## Cs2PtTeSe [Imm2, orthorhombic]
r2SCAN+rVV10 results
cell volume per atom: 34.5 Å3/atom

## Mg4Rh [Pbam, orthorhombic]
r2SCAN results
cell volume per atom: 20.1 Å3/atom

## Ba5Re3O15Br [P63cm]
r2SCAN results
cell volume per atom: 17.1 Å3/atom
measured: volume 16.90 Å³/atom (diffraction)

## NiPd4In [C2/m, monoclinic]
r2SCAN results
cell volume per atom: 15.1 Å3/atom

## Fr2VSe3 [Cmcm]
r2SCAN+rVV10 results
cell volume per atom: 34.9 Å3/atom

## PtAl6Si2 [P-62m]
r2SCAN results
cell volume per atom: 16.1 Å3/atom

## MgTiZn3 [P-1]
r2SCAN results
cell volume per atom: 15.8 Å3/atom

## Li2Ba3V2O7Cl4 [C2/m, monoclinic]
r2SCAN results
cell volume per atom: 18.6 Å3/atom
measured: volume 18.55 Å³/atom (293 K, diffraction)